Calculated properties

| formula | space group | system | functional | atomic volume [A^3/atom] | measured |
|---|---|---|---|---|---|
| 8H-ZnS | P6_3mc | at p = 12 GPa | r2SCAN | 17.4 | ZnS (8-layer polytype, P63mc) at ambient pressure: volume 19.71 Å³/atom (diffraction) |